At the MACE-MPA-0 (machine-learned potential) level, Co2Ni2GeSi3 (Pm) (-1.5% biaxial strain in the (100) plane) shows an energy relative to the unstrained structure of 4.488 meV atom⁻¹ and an average in-plane stress (σ$_{xx}$ + σ$_{yy}$)/2 (tensile > 0) of -3.979 GPa. At the HSE06@PBE level, In$_{5}$AlSb$_{6}$ (P$\bar{4}$m2, no. 115) (pressure: 6 GPa) shows a computed energy gap of 1.2 eV. According to PET-MAD-S 1.6 (machine-learned potential), YInN$_{2}$ (P4/mmm, no. 123) (remark: without LO-TO splitting) has a highest optical phonon frequency at Γ of 462 cm^-1. According to PBE+D3(BJ), YMoSe$_{3}$ (P3m1, no. 156) (-1.5% [11$\bar{2}$0] uniaxial strain) has a unit cell dimension a of 3.953 Å, a cell parameter along the c axis of 9.551 Å, a crystallographic density D$_{x}$ of 5.481 g/cm³, a nearest-neighbor distance averaged over all atoms of 2.553 Å, a shortest bond length from Y to its first coordination sphere of 2.731 Å and a longest Y bond length in the first coordination shell of 2.897 Å. According to MACE-MPA-0 (machine-learned potential), ordered Sn$_{0.625}$Ge$_{0.375}$ (P$\bar{4}$3m, no. 215) (-1.2% (001) biaxial strain) has an energy relative to the unstrained structure of 1.199 meV atom⁻¹ and an average in-plane stress (σ$_{xx}$ + σ$_{yy}$)/2 (tensile > 0) of -0.534 GPa. At the SCAN level, TlGaTe$_{2}$ (R$\bar{3}$m, no. 166) shows a cell volume per atom of 29 Å3/atom. Measurements on TlGaTe2 (I4/mcm) find a volume of 30.48 Å³/atom (diffraction). At the r2SCAN level, PbBiFeTiO$_{6}$ (Imm2, no. 44) (+3% (001) biaxial strain) (remark: doubtful) shows a directional harmonic mean hole mass ⟨1/m$_{h}$*⟩⁻¹ of 1.828 m0. According to LDA, GaN (remark: without LO-TO splitting) has a highest optical phonon frequency at Γ of 699 cm^-1. Measurements on it find a highest zone-centre phonon of 692 cm⁻¹ (300 K, inelastic x-ray scattering). At the PBE level, CdSnSSe (Pmm2, no. 25) shows a crystallographic density D$_{x}$ of 5.639 g/cm³, a nearest-neighbor distance averaged over all atoms of 2.743 Å, a unit cell dimension a of 4.194 Å, a length of lattice vector b of 5.643 Å, a cell parameter along the c axis of 4.257 Å and an average distance from the Cd site to its 6 nearest neighbors of 2.970 Å. According to PBEsol, La$_{3}$Al$_{3}$N$_{2}$O$_{6}$ (Cm, no. 8) (+1.2% [001] uniaxial strain) has a cell volume per atom of 15 Å3/atom. At the LDA level, SrPbSn$_{2}$O$_{6}$ (P4/mmm, no. 123) shows a formation energy per atom of -2.2 eV/atom. According to PBEsol, ZrTa$_{6}$C$_{7}$ (R$\bar{3}$m, no. 166) (pressure: 8 GPa) has a volume change of -2.302 %. According to PBE+D3(BJ), P$_{2}$Te$_{3}$ (Pnma, no. 62) (-2% (100) biaxial strain) has an energy relative to the unstrained structure of 6.360 meV atom⁻¹ and an average in-plane stress (σ$_{xx}$ + σ$_{yy}$)/2 (tensile > 0) of -1.908 GPa. At the GW (G0W0@PBE) level, Zr4Co4Sb3As (P-43m) shows a computed energy gap of 1.2 eV. At the PBEsol level, β′-NbRu shows a lowest Γ-point phonon frequency excluding acoustic modes (imaginary reported as negative) of 135.4 cm^-1. According to MACE-MPA-0 (machine-learned potential), Ba$_{2}$RuTaO$_{6}$ (Fm$\bar{3}$m, no. 225) has a compression modulus of 162 GPa. According to SevenNet-l3i5 (machine-learned potential), Ta$_{2}$VN$_{3}$ (R32, no. 155) has a cell volume per atom of 10 Å3/atom. At the PET-MAD-S 1.6 (machine-learned potential) level, HfWO$_{4}$ (Pmn2$_{1}$, no. 31) (pressure: 2 GPa) shows a cell volume per atom of 12 Å3/atom. At the vdW-DF-C09 level, Sr$_{3}$VO$_{4}$ (Pm$\bar{3}$m, no. 221) shows a magnetic moment per atom of 0.0 μ_B/atom. According to PBE, Pr2MnGe3 (Fmmm) has a unit cell dimension a of 8.512 Å, a length of lattice vector b of 8.599 Å and a cell parameter along the c axis of 14.83 Å. At the PBE level, ZrW$_{2}$TiSi$_{4}$ (Pm, no. 6) ((001) plane strained biaxially by +1.5%, remaining dimensions unchanged) shows an electronic density of states near the Fermi level (within about 0.2 eV) of 0.681 states/eV per atom, an energy relative to the unstrained structure of 8.789 meV atom⁻¹ and an average in-plane stress (σ$_{xx}$ + σ$_{yy}$)/2 (tensile > 0) of 6.052 GPa. According to GLLB-SC, BaCa$_{2}$Sb$_{2}$ (P$\bar{3}$m1, no. 164) has a directional harmonic mean hole mass ⟨1/m$_{h}$*⟩⁻¹ of 0.563 m0. According to Stillinger-Weber (force field), a freestanding sheet of ordered W$_{0.5}$Mo$_{0.5}$Se$_{2}$ (+2.4% uniaxial strain along the shortest lattice vector, other dimensions fixed) (remark: without LO-TO splitting) has a highest optical phonon frequency at Γ of 392 cm^-1. At the PBEsol level, BaPb$_{2}$S$_{3}$ (P$\bar{3}$m1, no. 164) shows a computed direct band gap of 1.090 eV. At the PBE level, tetragonal SrZrO$_{3}$ (I4/mcm, no. 140) (+0.8% [001] uniaxial strain) shows an electron effective mass m* of 0.70 m0. According to PBE, Ge$_{2}$ZrTiO$_{6}$ (Pmm2, no. 25) (remark: without LO-TO splitting) has a highest optical phonon frequency at Γ of 824 cm^-1. According to PBEsol, CuNa2SbI6 (P4/m) has a cell volume per atom of 35 Å3/atom. At the r2SCAN level, ordered In$_{0.5}$Al$_{0.5}$P (P$\bar{4}$m2, no. 115) (-1% [001] uniaxial strain) shows a computed energy gap of 2.0 eV. As measured, In0.5Al0.5P (zincblende random alloy, F-43m) has a smallest direct gap of 2.6 eV (film, low-temperature optical absorption). At the PBE+D3(BJ) level, Ba$_{2}$AuInCl$_{8}$ (P4mm, no. 99) (pressure: 2 GPa) shows a volume change of -11.33 %. According to LDA, SnH$_{4}$ (Cmcm, no. 63) has a cell volume per atom of 10 Å3/atom. At the r2SCAN level, α-cristobalite-like CO$_{2}$ shows a cell volume per atom of 7 Å3/atom. Measurements on CO2 (Pa-3) find a volume of 14.82 Å³/atom (150 K, diffraction). According to PBEsol, Pb$_{2}$ZrTiO$_{6}$ (R3m, no. 160) (-3% [0001] uniaxial strain) has a unit cell dimension a of 5.749 Å, a cell parameter along the c axis of 13.74 Å, a crystallographic density D$_{x}$ of 8.226 g/cm³, a nearest-neighbor distance averaged over all atoms of 2.060 Å, a shortest bond length from Pb to its first coordination sphere of 2.454 Å and a longest Pb bond length in the first coordination shell of 2.509 Å.